formula, symmetry, case, method, result, measured
Ti₂Ir₃Al, "P-3m1, #164", (01-12) surface plane, DFT (r2SCAN), work function 4.66 eV, -
CuScI₄, "C2/m, #12", (001) surface plane, r²SCAN+D4, E_vac − E_VBM 5.69 eV, -
TiV₅W₃Ag, "Pmma, #51", -, DFT (r2SCAN), magnetization M 0.00 μB/atom, -
MoNF, "Pmma, #51", -, DFT (r2SCAN), shear modulus 108 GPa; Young's modulus 282 GPa, -
SmAgTe2, Pnma, -, r²SCAN+rVV10, average volume per atom 28.6 Å3/atom, -
YInAl₂O₆, "Pmc2₁, #26", (100) surface plane, DFT (r2SCAN), surface energy 1.58 J/m², -
Mg16Hf15TiN32, P-4m2, -, r²SCANh, computed E_g 1.69 eV, -
ordered In₀.₈₇₅Ga₀.₁₂₅S, "Pm, #6", -, r²SCAN+rVV10, hydrogenic acceptor binding energy 35.8 meV; a_B* of a hydrogen-like acceptor 13.4 angstrom; donor level depth E_C − E_D (hydrogenic model) 24.6 meV; donor Bohr radius 19.5 angstrom; ε_static (point-charge screening) 14.8, -
BiInOF4, P21/c, -, r²SCAN+rVV10, magnetization M 0.00 μB/atom, -
Rb₂MgSe₂, "Ibam, #72", -, r²SCAN+rVV10, magnetization M 0.00 μB/atom, -
BiSe, "R3m, #160", -, DFT-LDA, shear modulus 16 GPa; Young's modulus 44 GPa, -
Ca(OH)₂, "P-3m1, #164", -, r²SCAN+rVV10, bulk modulus 43 GPa, "bulk modulus = 32.4 GPa (trigonal portlandite (brucite group), single crystal, Brillouin spectroscopy)"
TcGe₂, "C2/m, #12", -, DFT (r2SCAN), magnetization M 0.00 μB/atom, -
W₃Ni₂N, "P4₁32, #213", -, DFT (r2SCAN), density ρ 15.60 g/cm3; energy above the lowest-energy combination of other phases -1 meV/atom; E_coh 6.52 eV per atom; Fermi-level density of states 0.39 per eV per atom, -
NaIrTl₂H₆, "Fm-3m, #225", -, DFT (r2SCAN), magnetization M 0.00 μB/atom, -
Ni4Ga3Si, R3, -, DFT (r2SCAN), bulk modulus 174 GPa, -
Ca₅Si₂Sb, "I4/mcm, #140", "neutral Ca monovacancy, under calcium-rich conditions", DFT (r2SCAN), formation enthalpy 1.43 eV, -
LiSr₂BiSe, "P6₃/mmc, #194", -, DFT (r2SCAN), average volume per atom 30.1 Å3/atom, -
rhombohedral Sb₂Se₃, -, H in an interstitial position, "r²SCAN+rVV10, against HSE06's band edges", donor depth below E_c 0.12 eV; acceptor level above the VBM 0.20 eV; depth of the defect's deepest level from the nearer band edge 0.12 eV; formation energy of interstitial H⁺ with the Fermi level at the valence band maximum 1.18 eV, -
Y₂GaTe, "Cmcm, #63", -, r²SCAN+rVV10, shear modulus 44 GPa; Young's modulus 109 GPa, -
Ta₆Au₃N₂, "C2/m, #12", -, DFT (r2SCAN), computed E_g 0.00 eV, -
Ca2HfO4, Pbam, -, hybrid DFT (HSE06), computed minimum vertical gap between the valence and conduction bands 5.47 eV, -
PdHf₈Ge₄Te₈, "R-3m, #166", -, DFT (r2SCAN), magnetization M 0.00 μB/atom, -
NaPb₁₂MoS₁₄, "R-3, #148", -, r²SCAN+rVV10, E_f -0.69 eV per atom, -
Sr₂Ag₂SeSF₂, "Pmma, #51", -, r²SCAN+rVV10, E_f -2.29 eV per atom, -
YCo₃B₂, "P6/mmm, #191", -, DFT (r2SCAN), magnetization M 0.00 μB/atom, -
Ti₂TaC₃, "Immm, #71", -, DFT (r2SCAN), density ρ 8.26 g/cm3; energy above the lowest-energy combination of other phases -4 meV/atom; E_coh 7.65 eV per atom; Fermi-level density of states 0.25 per eV per atom, -
Li₂In₅As₃Te₄, "Cmc2₁, #36", -, r²SCAN+rVV10, shear modulus 15 GPa; Young's modulus 40 GPa, -
SrEr₂Te₄, "R-3m, #166", -, r²SCAN+rVV10, average volume per atom 34.5 Å3/atom, -
ScTi₅N₄, "Fddd, #70", -, DFT (PBEsol), average volume per atom 11.6 Å3/atom, -
Ca₂SbN₃, "C2/m, #12", -, r²SCAN+rVV10, bulk modulus 142 GPa, -
Ag₃AsS₄, "Pmn2₁, #31", -, DFT (r2SCAN), average volume per atom 22.6 Å3/atom, volume = 22.33 Å³/atom (diffraction)